Simulation summary

We ran r2SCAN+rVV10 on ZnSnS2 (space group No. 160) (+0.75% biaxial strain in the (0001) plane) and found that its calculated VBM–CBM gap is 1.2 eV.

We ran vdW-DF-cx on LaSi3Ge2 (space group Imm2) and found that its calculated VBM–CBM gap is 0.0 eV.

We ran HSE06 on Al4P3As (space group No. 121) (+2.4% uniaxial strain along [001]) and found that its calculated VBM–CBM gap is 2.0 eV.

When SrAl2C2 (space group P-3m1) (+0.5% biaxial strain in the (0001) plane) is calculated with HSE06, the calculated VBM–CBM gap is 1.1 eV.

When Al2GaP2Sb (space group No. 44) (on the lattice of GaAl2P2As) is calculated with MVS, the calculated VBM–CBM gap is 1.3 eV.

Experimentally, Cs3Bi2Cl9 (Pnma) has an optical gap of 3.28 eV (the energy of the exciton peak, at room temperature, by spectroscopic ellipsometry, on a single crystal). We ran PBEsol on trigonal Cs3Bi2Cl9 (space group P-3m1) and found that its calculated VBM–CBM gap is 3.0 eV.

When CoCd2MgO4 (space group No. 160) is calculated with r²SCAN (remark: not the ground state), the calculated VBM–CBM gap is 0.0 eV.

When Ca2NCl (space group No. 194) is calculated with PBEsol, the calculated VBM–CBM gap is 2.4 eV.

When AlB3N4 (space group No. 115) (+3% uniaxial strain along [110], other dimensions held) is calculated with evGW0@r2SCAN, the calculated VBM–CBM gap is 4.9 eV.

We ran PBEsol on In2PdSc (space group No. 123) and found that its calculated VBM–CBM gap is 0.0 eV.

When Mo2W (space group No. 227) (on the lattice of WCr2) is calculated with PBEsol, the calculated VBM–CBM gap is 0.0 eV.

In the lab, AgCNS (C2/c) shows a band gap of 3.4 eV (powder, nanostructure, diffuse reflectance). We ran HSE06 on AgCNS (space group Pnnm) (+1.5% biaxial strain in the (001) plane) and found that its calculated VBM–CBM gap is 3.4 eV.

When TiTe3 (space group No. 11) is calculated with HISS, the calculated VBM–CBM gap is 0.0 eV.

When Sn7STe6 (space group R-3m) is calculated with r²SCAN (remark: doubtful: the gap is so narrow that the bands may be crossed or inverted), the calculated VBM–CBM gap is 0.0 eV.

When GaLaSe2 (space group No. 4) is calculated with HSE06, the calculated VBM–CBM gap is 1.1 eV.

We ran r²SCAN on Zn4CdSe2Te3 (space group No. 160) (-1% uniaxial strain along [1-100]) and found that its calculated VBM–CBM gap is 0.6 eV.

We ran PBEsol on Be4Na4AsP3 (space group No. 107) (at 6 GPa) and found that its calculated VBM–CBM gap is 1.4 eV.

We ran HSE06 on PdTi5 (space group No. 65) (+3% uniaxial strain along [100], other dimensions held) and found that its calculated VBM–CBM gap is 0.0 eV.

When WC-type ZrSe is calculated with r²SCAN, the calculated VBM–CBM gap is 0.0 eV.

We ran HISS on PtCu (space group Pm-3m) and found that its calculated VBM–CBM gap is 0.0 eV.

We ran HSE06 on TaInTlKSe4 (space group No. 23) and found that its calculated VBM–CBM gap is 2.4 eV.

When AuAsO4 (space group No. 82) is calculated with r²SCAN, the calculated VBM–CBM gap is 2.3 eV.

When AgFrF5 (space group No. 12) (-1% biaxial strain in the (010) plane) is calculated with r2SCAN+SOC, the calculated VBM–CBM gap is 0.0 eV.

Measurements on Ag2HgI4 (I-4) find a band gap of 2.45 eV (nanostructure, diffuse reflectance). When Ag2HgI4 (space group I-42m) is calculated with r2SCAN+D3(BJ), the calculated VBM–CBM gap is 1.5 eV.